| compound | space group | case | functional | remark | calculated band gap Eg [eV] | lab value |
|---|---|---|---|---|---|---|
| NbRu3(100) | I4/mmm | 7.7 Å film | HSE06 | - | 0.0 | bulk NbRu3 (phase not stated): band gap = 0 eV (a metal, no gap) |
| HgNaSe(010) | C2/m | 10.7 Å film | HSE12 | - | 2.8 | - |
| AlB4P3Sb2 | R3m | - | r2SCAN | - | 0.5 | - |
| Ca3Mg4 | P63/m | - | HSE06 | - | 0.0 | - |
| Cs2ZnCl2F3 | Cmmm | - | LDA | - | 0.0 | - |
| Hf3NbCN2 | Imm2 | - | HSE06 | - | 0.0 | - |
| Hf3PtS4Te4 | P2/m | - | HSE03 | - | 0.0 | - |
| MoN2V(11-20) | P-6m2 | 5.6 Å film | r2SCAN | - | 0.0 | - |
| Ir3Si2 | P-3m1 | - | r2SCAN | - | 0.0 | - |
| Pd4Te(110) | P-421c | 3.8 Å film | HISS | - | 0.0 | - |
| Cu3Sn(11-20) | P63/mmc | 8.2 Å film | PBEsol | - | 0.0 | bulk Cu3Sn (Cmcm): band gap = 0 eV (metallic, no gap) |
| CoRh3Ru3(11-20) | R3m | 4.0 Å film | r2SCAN | doubtful | 0.0 | - |